Simulation summary

| Crystal | Space group | Case | Functional | Remark | Result | observed |
|---|---|---|---|---|---|---|
| hexagonal ordered Sn$_{0.5}$Si$_{0.5}$ | P6$_{3}$/mmc, No. 194 | - | DFT-HSE06 | - | calculated band gap 0.84 eV | - |
| orthorhombic germanium dioxide | Pna2$_{1}$, No. 33 | - | DFT-HSE06 | - | volume 16.2 Å³/atom | GeO2 (P42/mnm): volume 9.23 Å³/atom (diffraction) |
| monoclinic Li$_{2}$Ta$_{3}$N$_{5}$ (001) | C2/m, No. 12 | 9.6 Å thick | DFT-PBEsol | - | density of states within about 0.2 eV of the Fermi level 0.224 states/eV per atom | - |
| La3CrAl3Ge2 | P-62m | - | DFT-PBEsol | - | transverse speed of sound in a polycrystal 3.022 km/s; elastic Debye temperature 355.9 K | - |
| monoclinic BaVAs$_{2}$O$_{8}$ | C2/m, No. 12 | - | r2SCAN+SOC | - | net moment 0.08 μB/atom | - |
| InGa3AlP5 | Cm | - | DFT-PBEsol | - | lowest optical phonon at the zone centre (negative if imaginary) 67.24 cm⁻¹ | - |
| monoclinic lithium indium diphosphate | P2$_{1}$, No. 4 | Sn substituting for In (Sn$_{In}$), substitution level 1/4 | DFT (LDA) | - | net spin moment of the cell 1 μB; largest spin moment on one atom 0.392 μB | - |
| Sr4AlGa5 | Amm2 | - | SG4 | doubtful: the cell and its end members may not have kept one structure | energy of mixing from Sr2Ga3 and Sr2Al3 in the Cmcm structure -3.906 meV/atom | - |
| hexagonal Ti$_{6}$RuAlC$_{4}$ | P$\bar{6}$m2, No. 187 | neutral vacant C site (Va$_{C}$) (site 2 of 2), 48 atoms per supercell, pure elements as reference | DFT-HSE06 | doubtful: it includes the strain energy of another functional's geometry | defect formation energy 1.91 eV | - |
| wurtzite-derived Zn$_{3}$WN$_{4}$ | - | Cd substituting for Zn (Cd$_{Zn}$) (site 2 of 2), substitution level 1/12 | r2SCAN0 | - | calculated widest gap near the Fermi level 4.709 eV; calculated gap between filled and empty levels 4.709 eV | undoped Zn3WN4 (Pmn21): band gap 4.0 eV (powder, diffuse reflectance) |
| tetragonal tungsten trioxide | P4/ncc, No. 130 | Ni substituting for W (Ni$_{W}$), doped with 25% nickel | DFT-PBEsol | doubtful: the moment doesn't fit the electron count, so bands are partly filled on this k-mesh | net spin moment of the cell 2.32 μB; largest spin moment on one atom 0.574 μB | - |
| monoclinic SrNi$_{2}$In$_{2}$ | C2/m, No. 12 | - | r2SCAN-L | - | density of states within about 0.2 eV of the Fermi level 0.657 states/eV per atom | - |
| Mn5B3 | Fmmm | P substituting for B (10-fold site), 1 in 12 | PBEsol+DMFT | - | largest lasting moment of a d shell in the paramagnet 0.989 μB; largest instantaneous moment of a d shell 2.160 μB | - |
| trigonal ordered KHgAs$_{0.5}$Sb$_{0.5}$ | P3m1, No. 156 | - | r2SCAN+D4 | - | energy of formation -0.42 eV/atom | - |
| monoclinic TaMn$_{2}$S$_{6}$ | C2/m, No. 12 | two-dimensional (2D) nanosheet, 1 layer thick | r2SCAN+rVV10 | doubtful: the k-mesh, or the interpolation on it, may be too coarse | net moment 0.58 μB/atom | - |
| rhombohedral Ti$_{6}$Co$_{7}$ (10$\bar{1}$1) | R$\bar{3}$m, No. 166 | 8.1 Å thick | DFT-PBEsol | - | work function 3.99 eV | - |
| tetragonal LaPtPdAl$_{2}$ (100) | P4/nmm, No. 129 | 8.7 Å thick | HSE12s | - | density of states within about 0.2 eV of the Fermi level 0.585 states/eV per atom | - |
| orthorhombic PbSnS$_{2}$ (100) | Pmmn, No. 59 | 4.1 Å thick | DFT-HSE06 | doubtful: it includes the strain energy of another functional's geometry | surface energy 0.06 J/m2 | - |
| hexagonal NbCrSi (10$\bar{1}$0) | P$\bar{6}$2m, No. 189 | 11.4 Å thick | DFT-r2SCAN | doubtful | work function 4.25 eV | - |
| cubic neptunium monotelluride (110) | Fm$\bar{3}$m, No. 225 | 6.5 Å thick | DFT-PBEsol | - | density of states within about 0.2 eV of the Fermi level 4.394 states/eV per atom; spin polarisation near the Fermi level 88.20 %; largest spin moment on one atom 4.037 μB | - |
| PdIn | Pm-3m | Pt substituting for In, 1 in 16 | DFT-PBEsol | doubtful | substitution energy 0.55 eV | - |
| orthorhombic In$_{3}$GaAl$_{3}$P$_{7}$ | Imm2, No. 44 | neutral antisite In on the Al sublattice (In$_{Al}$) (site 1 of 3), 28 atoms per supercell | DFT-r2SCAN | - | mean outward shift of the defect site's first shell of neighbours 0.136 Å; largest shift of a host atom 0.142 Å | - |
| tetragonal Hf$_{2}$Ge | I4/mcm, No. 140 | Au substituting for Ge (Au$_{Ge}$), substitution level 1/8 | DFT-r2SCAN | - | density of states within about 0.4 eV of the Fermi level 0.553 states/eV per atom | - |
| tetragonal TiW$_{2}$ (001) | I4/mmm, No. 139 | 4.7 Å thick | PET-OMAD-S (machine-learned potential) | - | surface energy 4.12 J/m2 | - |
| hexagonal TaNb$_{6}$C$_{2}$N$_{5}$ | P$\bar{6}$m2, No. 187 | - | SevenNet-0 (machine-learned potential) | - | shear modulus (Hill average) 133.9 GPa; Young's modulus (Hill average) 347.2 GPa; elastic constant C11 430.2 GPa; elastic constant C12 167.4 GPa; elastic constant C13 180.6 GPa; elastic constant C33 699.1 GPa | - |
| reidite (ZrSiO4) | I41/a | Ir substituting for Zr, 1 in 8 | DFT-r2SCAN | - | calculated widest gap near the Fermi level 1.764 eV; calculated gap between filled and empty levels 0.647 eV | undoped ZrSiO4 (body-centred tetragonal, I41/amd): band gap 6.5 eV (approximate experimental value) |
| monoclinic PbBiO$_{2}$F (001) | P2$_{1}$/m, No. 11 | 14.4 Å thick | DFT-HSE06 | - | calculated band gap 3.32 eV | - |
| monoclinic ScHf$_{3}$Te$_{8}$ | C2/m, No. 12 | neutral Sc self-interstitial (Sc$_{i}$), 24 atoms per supercell, pure elements as reference | MS-PBEl | doubtful: it includes the strain energy of another functional's geometry | defect formation energy -2.46 eV | - |
| rhombohedral ordered Hg$_{0.4}$Zn$_{0.6}$Se$_{0.6}$Te$_{0.4}$ (11$\bar{2}$0) | R3m, No. 160 | 8.5 Å thick | HSE12 | - | calculated smallest direct gap 2.135 eV | - |
| TiGa6 | P63/mmc | neutral Ga-on-Ti antisite, 28-atom cell, Ga-rich | DFT-HSE06 | doubtful: it includes the strain energy of another functional's geometry | defect formation energy 1.42 eV | - |
| CuF3 | - | O substituting for F in a sheet, 1 in 24 | HISS | doubtful | electron affinity 8.11 eV | - |
| Y3GaN | Cmcm | - | DFT-PBEsol | - | density of states within about 0.4 eV of the Fermi level 0.704 states/eV per atom | - |